DFT results

formula & symmetry & system & measured & theory & calculated minimum direct band gap [eV] \\
\hline
RbAuBr3(010) surface & C2/m & 11.2-Å-thick slab & - & HSE06@PBE & 1.766 \\
GeSiO4 & I41md & (110) surface, 8.6 Å film & - & DFT (PBEsol) & 3.010 \\
rock-salt NaBr & Fm-3m & (001) surface, 11.9 Å film & bulk NaBr (Fm-3m): band gap 7.7 eV (single crystal) & AM05 & 4.470 \\
Al3PAs2(11-20) surface & P3m1 & 5.9-Å-thick slab & - & HSE03 & 0.854 \\
MgSiN2 & R3m & - & MgSiN2 (Pna21): smallest direct gap 6.35 eV (film, optical transmittance) & HSE06@PBE & 2.964 \\
YAlO3 & R-3c & - & - & DFT (PBE) & 5.108 \\
Cs2TeCl6(111) surface & Fm-3m & 11.6-Å-thick slab & - & DFT (PBE) & 2.659 \\
ordered Mg0.5Zn0.5O(11-20) surface & P-6m2 & 8.8-Å-thick slab & Mg0.5Zn0.5O (alloy, P63mc): band gap 4.5 eV (film) & GLLB-SC & 4.079 \\
ordered Ga0.5Al0.5As(100) surface & Pmn2_1 & 8.1-Å-thick slab & - & HSE06 hybrid DFT & 2.425 \\
orthorhombic tridymite (SiO2) & C222_1 & (110) surface plane, 13.2-Å-thick slab & bulk SiO2 (P42/mnm): optical gap 8.75 eV (single crystal, 290 K, optical absorption threshold) & HSE06@PBE & 3.476 \\
NaLiAl2O4(010) surface & C2/m & 5.7-Å-thick slab & - & HSE06@PBE & 5.202 \\
CdSb & Pbca & (010) surface, 4.1 Å film & - & r2SCAN meta-GGA & 1.409 \\
WMo3SSe7 & Cm & sheet, thickness 1 layer & - & HSE06@PBE & 2.048 \\
In2GaSbAs2(11-20) surface & P3m1 & 6.5-Å-thick slab & - & PW91 & 0.527 \\
ordered KCl0.5Br0.5 & R-3m & - & - & DFT (PBEsol) & 4.497 \\
3R-MoS2 & R3m & - & - & r2SCAN meta-GGA & 1.888 \\